Sr7Mn4O12 (P21/c): calculated and measured properties

Volume. Calculations give 14.62 Å³/atom with r2SCAN+U. In the lab it is 14.66 Å³/atom (diffraction).